formula; space group; system; functional; remark; cell volume per atom [Å3/atom]; measured
NbTaHf2C4; P4/mmm, no. 123; -; PET-OMAD-S (machine-learned potential); -; 12; -
laffittite (HgAgAsS3); -; +0.8% (010) biaxial strain; SevenNet-0 (machine-learned potential); -; 24; unstrained HgAgAsS3 (Cc): volume 21.86 Å³/atom (diffraction)
Ti2NbMoO8; C2/m, no. 12; pressure: 4 GPa; SevenNet-l3i5 (machine-learned potential); -; 11; -
Ti3LiO4; Cmmm, no. 65; pressure: 15 GPa; r2SCAN; -; 9; -
GaAs; P63/mmc, no. 194; -; GFN1-xTB (tight binding); -; 20; GaAs (F-43m): volume 22.59 Å³/atom (diffraction)
CuSn; R-3m, no. 166; -; PBEsol; -; 18; CuSn (P63/mmc): volume 19.33 Å³/atom (diffraction)
Ti2PtNiSn2; R3m; -; MACE-MPA-0 (machine-learned potential); -; 19; -
MoW; Cmme, no. 67; -0.8% (001) biaxial strain; SevenNet-0 (machine-learned potential); -; 16; -
FePtPdNi; Pmmm; -2.4% biaxial strain in the (001) plane; EAM (force field); -; 13; -
VTi4CN4; R3m, no. 160; +1% strain applied along the [0001] axis; MACE-MPA-0 (machine-learned potential); -; 10; -
InGaAl2P4; R3m; -; PBEsol; -; 22; -
AlSn2; I4/mmm, no. 139; -; SevenNet-l3i5 (machine-learned potential); -; 24; -
L12 Ir3Ta; Pm-3m, no. 221; +0.75% (001) biaxial strain; r2SCAN; -; 15; unstrained Ir3Ta (Pm-3m): volume 14.67 Å³/atom (diffraction)
FeRuBi2O6; R3, no. 146; -0.8% (0001) biaxial strain; PBE; -; 13; -
MoTaN2; P-6m2, no. 187; pressure: 6 GPa; CHGNet 0.3.0 (machine-learned potential); -; 10; -
AlCoRuNb; P4mm, no. 99; -; PBEsol; -; 14; -
Sc2YLaO6; R32, no. 155; -; SevenNet-l3i5+D3(BJ) (machine-learned potential); -; 13; -
α-Zr; -; +3% (10-10) biaxial strain; PBEsol; -; 23; unstrained Zr (P63/mmc): volume 23.28 Å³/atom (diffraction)
FeLiAs; P4/nmm, no. 129; -; PET-OMat-S (machine-learned potential); -; 14; volume 14.94 Å³/atom (100 K, diffraction)
Ga4PAs2Sb; P1, no. 1; P1 atomic arrangement with 60% mixed pairs; GFN1-xTB (tight binding); -; 25; -
ilmenite NaSbO3; R-3, no. 148; -; LDA; -; 13; volume 12.92 Å³/atom (diffraction)
CuNa2O2; Immm, no. 71; -; PBEsol; doubtful: the run may have ended in a false, metastable or unconverged electronic or spin state; 13; -
Fe3Mn6GeSi2; P-3m1; -1.5% biaxial strain in the (0001) plane; PBEsol; -; 11; -
Cd2C; Fm-3m, no. 225; -; AM05; -; 16; -